First-principles data

- Pd$_{2}$Au$_{3}$Cu$_{2}$Si$_{3}$ (P2/m), uniaxially strained by +0.8% along [010]: PBEsol cell volume per atom 15 A^3/atom
- MnRhNiSn (F$\bar{4}$3m): PET-OMat-S (machine-learned potential) cell volume per atom 15 A^3/atom
- Sb2Sr2CaZn2O8 (I4/mmm): PBE+D3(BJ) cell volume per atom 14 A^3/atom
- Co$_{3}$NiGeSi$_{3}$ (Pm): PBEsol cell volume per atom 12 A^3/atom
- double perovskite Ba2CoWO6, (001) in-plane biaxial strain of +1.5%: PET-OMat-S (machine-learned potential) cell volume per atom 14 A^3/atom; vs lab value: unstrained Ba2CoWO6 (Fm-3m): volume 13.30 Å³/atom (diffraction)
- Janus SnSSe (P3m1): PBE+D3(BJ) cell volume per atom 24 A^3/atom
- cuprous oxide (Cu$_{2}$O) (Pn$\bar{3}$m), +2.4% isotropic strain within the (111) plane: SevenNet-0+D3(BJ) (machine-learned potential) cell volume per atom 12 A^3/atom; vs lab value: unstrained Cu2O (Pn-3m): volume 12.97 Å³/atom (diffraction)
- AlBP2 (P-3m1): PBE+D3(BJ) cell volume per atom 15 A^3/atom